HSEsol predicts that hexagonal MnCsBr3 (P63/mmc) has a theoretical energy gap of 4.67 eV.
Measurements on CuLaO2 (R-3m) find a highest zone-centre phonon of 652 cm⁻¹ (3-layer polytype, powder, Raman). r2SCANh predicts that 3R-CuLaO2 (remark: without LO-TO splitting) has a highest Γ-point phonon frequency of 657 cm⁻¹.
r2SCAN0 gives ferroelectric Nb2Bi2SrO9 a formation energy of -2.48 eV atom⁻¹.
Measurements on MoN (phase not stated) find a formation enthalpy of -70 kJ/mol. r2SCAN meta-GGA gives delta3-MoN a formation energy of -0.51 eV atom⁻¹.
When Co2ZnO4 (Fd-3m) is measured, the highest zone-centre phonon is 717.8 cm⁻¹ (film, resonance Raman). optB88-vdW predicts that spinel Co2ZnO4 (remark: without LO-TO splitting) has a highest Γ-point phonon frequency of 692 cm⁻¹.
Measurements on Na2SO3 (P-3) find a = 5.45, c = 6.14 Å (G3_2). rev-vdW-DF2 gives trigonal Na2SO3 (P-3) a cell length a of 5.482 Å and a lattice parameter c of 6.093 Å.
vdW-DF2 gives AlTa2C MAX phase (P63/mmc) (remark: without LO-TO splitting) a highest Γ-point phonon frequency of 603 cm⁻¹.
Experimentally, ZnTm2S4 (Pnma) has a volume of 23.21 Å³/atom (diffraction). DFT-LDA predicts that olivine-type ZnTm2S4 has an average volume per atom of 21.8 Å^3/atom.